First-principles data

With PET-MAD-S 1.6 (machine-learned potential), we obtain for RhLaP [#109] a volume of 20.7 Å³/atom.

With LDA, we obtain for α-tungsten diphosphide (uniaxial strain ∥ [100]: -3%) a density of states within about 0.2 eV of the Fermi energy of 0.282 states/eV per atom.

Calculations on HfGa2MgO6 [#146] with PBEsol yield a volume of 10.5 Å³/atom.

Calculations on ordered Cs1.5Rb0.5CuP [#6] (ε_biax = -3.6% in the (100) plane, all other strains zero) with mBEEF yield a theoretical bandgap energy of 1.12 eV.

With PBEsol, we obtain for ZnCaPN [#129] (remark: without LO-TO splitting) an ω_max(Γ) of 909 cm⁻¹.

Calculations on Al3Zn [#65] with MACE-MPA-0 (machine-learned potential) yield a lowest zone-center optical phonon frequency (negative if imaginary) of 83.00 cm⁻¹.

Calculations on ZnGeS2 [#156] with LDA yield an E_f of -0.57 eV atom⁻¹.

Calculations on Sc2V2O7 [C2/m] with LDA (remark: doubtful: it includes the strain energy of another functional's geometry) yield an E_f of -3.24 eV atom⁻¹.

With Stillinger-Weber (force field), we obtain for ordered Hg0.75Zn0.25S0.5Te0.5 [#25] (+1.2% (001) biaxial strain) an energy relative to the unstrained structure of 1.325 meV per atom and a mean in-plane normal stress in the tension-positive convention of 0.634 GPa.

With MACE-MPA-0 (machine-learned potential), we obtain for Mg2Ti4CN [P-3m1] an elastic modulus C44 of 43.98 GPa, a νH of 0.295, a speed of sound (longitudinal, polycrystalline) of 7.218 km s⁻¹, an isotropic aggregate VS of 3.895 km s⁻¹ and a Debye temperature derived from elastic moduli of 527.2 K.

Calculations on ordered Mg0.25Hg0.5Zn0.25Te [#121] with PBEsol yield a conduction-band effective mass of 0.04 mₑ.

With DD-RSH-CAM, we obtain for VY2SbO8 [#119] (lattice fixed to that of Y2VAsO8) a theoretical direct gap Eg,dir of 6.999 eV.

Calculations on wurtzite indium arsenide (under uniaxial strain of +2% in the [11-20] direction, other dimensions fixed) with HSE06 yield a theoretical bandgap energy of 0.30 eV. As measured, InAs (wurtzite, P63mc) has a band gap of 0.48 eV (nanostructure, 10 K, polarized photocurrent spectroscopy).

With DD-r2SCANH+SOC, we obtain for InLiCs2Cl6 [#164] (uniaxial strain ∥ [1-100]: +1.5%) a theoretical direct gap Eg,dir of 7.173 eV.

With WC, we obtain for KScS2 [R-3m] a volume of 22.4 Å³/atom. Experiment gives KScS2 (R-3m) a volume of 22.76 Å³/atom (292 K, diffraction).

With PET-OMat-S (machine-learned potential), we obtain for InVF3 [#221] a polycrystalline shear modulus in the Voigt-Reuss-Hill approximation of 25.75 GPa, a polycrystalline Young's modulus (Hill) of 68.18 GPa and a νH of 0.324.